Computed values

trigonal YCu3Sb2 (P-3m1, No. 164) / HSE06 hybrid DFT / V/N 19.3 Å³ per atom
zincblende cadmium telluride (F-43m, No. 216), under biaxial strain of -1% in the (111) plane / WC / V/N 33.5 Å³ per atom [measured: unstrained CdTe (F-43m): volume = 34.01 Å³/atom (diffraction)]
ZrSn3Se8 (P2/m) / rVV10 / DOS near EF (about ±0.4 eV) 0.339 states/eV per atom / isotropic shear modulus μ (Hill approximation) 15.75 GPa / Young's modulus E in the Hill approximation 41.16 GPa / Poisson's ratio (Voigt–Reuss–Hill average) 0.307
Ti3Mo3Ge2Si (P-62m), +1% uniaxial strain along [0001] / LAK / V/N 16.0 Å³ per atom
MgBe3Te4 (P-43m) / r2SCAN meta-GGA / volumetric mass density 4.602 g cm⁻³ / mean nearest-neighbour distance 2.521 Å / a-axis length 5.874 Å / mean separation ⟨d⟩ between beryllium and its 4 closest neighbors 2.496 Å / mean separation ⟨d⟩ between magnesium and its 4 closest neighbors 2.701 Å
trigonal Ni2Zn2Ge (P-3m1, No. 164) / r2SCAN meta-GGA / heat of formation -0.22 eV atom⁻¹
orthorhombic Li2GeSe3 (Imm2, No. 44) / PBEsol+D3 / calculated band gap 0.58 eV
hexagonal BaMgPH (P63mc, No. 186), under biaxial strain of -1% in the (0001) plane / r2SCAN meta-GGA / strain energy Es 1.523 meV per atom / ⟨σ∥⟩ (tension positive) -1.066 GPa
hexagonal CuAg (P6/mmm, No. 191) / SOGGA / V/N 15.9 Å³ per atom
TaP (Pnma) / PET-OMAD-S (machine-learned potential) / V/N 15.8 Å³ per atom
tetragonal BeLi2Cl4 (I-42m, No. 121) / r2SCAN meta-GGA / calculated band gap 6.93 eV
cubic ZrIrPdAl (F-43m, No. 216) / mBEEF / DOS near EF (about ±0.2 eV) 0.512 states/eV per atom / mean Fermi velocity ⟨vF⟩ 4.912 10⁵ m/s
rhombohedral Sn3Ge4S3Se4 (R3m, No. 160) / BEEF-vdW (remark: doubtful: it relaxed to a cell whose proportions differ from the given one's by over 8%) / heat of formation -0.33 eV atom⁻¹
tetragonal HfGaAl (P4/nmm, No. 129) / r2SCAN meta-GGA / heat of formation -0.45 eV atom⁻¹
rhombohedral Cd5SSeTe3 (R3m, No. 160) / DFT (PBEsol) / heat of formation -0.44 eV atom⁻¹
SrCaLa2Cu (P4/mmm) / DFT (PBEsol) (remark: without LO-TO splitting) / highest-frequency Γ mode without LO–TO splitting 208 cm^-1
trigonal TiGe2O6 (P-31m, No. 162) / HSE06 hybrid DFT / calculated band gap 3.75 eV
tetragonal In5P2As3 (I-4m2, No. 119), at the lattice parameters of In5P2Sb3 / r2SCAN meta-GGA / mean nearest-neighbour distance 2.715 Å / average distance from the As site to its 4 nearest neighbors 2.749 Å
GaAlNAs (Cc) / mBJ (remark: doubtful) / directionally averaged hole effective mass (harmonic mean) 1.528 m_e
monoclinic Y2AgAuS4 (Pm, No. 6) / DFT (PBEsol) / total (electronic + ionic) dielectric constant 15.5
tetragonal CrAg8 (I4/mmm, No. 139) / DFT-LDA (remark: doubtful: it includes the strain energy of another functional's geometry) / heat of formation 0.19 eV atom⁻¹
cubic BeZn3S4 (P-43m, No. 215) / r2SCAN meta-GGA / heat of formation -1.03 eV atom⁻¹
rhombohedral Hg7S3SeTe3 (R3m, No. 160), at the lattice parameters of Cd7S3SeTe3 / r2SCAN0+SOC (remark: doubtful: the k-mesh, or the interpolation on it, may be too coarse) / calculated band gap 0.41 eV
monoclinic Al5Sb3As2 (Cm, No. 8) / optB86b-vdW (remark: doubtful) / me* 0.39 m_e